Sn2YLa9 (P4/mmm) by r²SCAN → V/N 33.8 A^3/atom
Yb (P63/mmc) by r²SCAN → V/N 34.9 A^3/atom; vs observed: Yb (Fm-3m): volume = 41.28 Å³/atom (diffraction)
Ru4YGe6 (I-42m) by r²SCAN → V/N 17.4 A^3/atom
NpAc3O7 (Cmcm) by r2SCAN+U → V/N 17.6 A^3/atom
XA-type CoFe2Si by r²SCAN → V/N 10.8 A^3/atom
Ag2H2P2O7 (Fddd) by r²SCAN → V/N 11.5 A^3/atom; vs observed: volume = 11.62 Å³/atom (diffraction)
TaTiS3 (P21/m) by r²SCAN → V/N 17.7 A^3/atom
VIrAgO6 (P-31c) by r²SCAN → V/N 11.6 A^3/atom
Th2YRb3Te6 (C2/m) by r2SCAN+rVV10 → V/N 37.3 A^3/atom
HgAsO3 (P-31m) by r²SCAN → V/N 15.7 A^3/atom
Rh2PdTe6 (P-31m) by r2SCAN+rVV10 → V/N 24.2 A^3/atom
SnZr4Te5 (C2/m) by r2SCAN+rVV10 → V/N 28.8 A^3/atom